First-principles data

According to HSE06, monoclinic B1 Nb1 O6 Te1 (P21) has a mean atomic volume of 15 Å³ per atom.
According to r2SCAN+U, NaNiF3 (R3c) has a mean atomic volume of 12 Å³ per atom. When NaNiF3 (Pnma) is measured, the volume is 11.42 Å³/atom (diffraction).
According to r2SCAN+U, FeVO3 (Pna21) has a mean atomic volume of 11 Å³ per atom.
According to r2SCAN+rVV10, tetragonal Pd1 S4 Sn1 Tl2 (I4/mcm) has a mean atomic volume of 24 Å³ per atom.
According to HSE06, cubic B1 C4 Li1 N4 (P-43m) has a mean atomic volume of 17 Å³ per atom.
At the r2SCAN+rVV10 level, orthorhombic I6 Mg1 Rb1 Rh1 (Imma) shows a mean atomic volume of 41 Å³ per atom.
According to r2SCAN+rVV10, tetragonal Bi1 I1 O2 Zn1 (P4mm) has a mean atomic volume of 20 Å³ per atom.
At the PBE level, tetragonal Ge2 Lu1 Ni2 (I4/mmm) shows a mean atomic volume of 16 Å³ per atom.
According to r2SCAN+rVV10, tetragonal Br1 F5 Rb2 Si1 (P4/nmm) has a mean atomic volume of 21 Å³ per atom.
According to r2SCAN+rVV10, tetragonal Ag1 Cd2 S4 Tl1 (I-4) has a mean atomic volume of 25 Å³ per atom.
According to r2SCAN+rVV10, CsTlHgF6 (P312) has a mean atomic volume of 22 Å³ per atom.
According to r2SCAN, hexagonal O9 Rb2 Si3 Th1 (P63/m) has a mean atomic volume of 16 Å³ per atom. Experimentally, it has a volume of 16.34 Å³/atom (293 K, diffraction).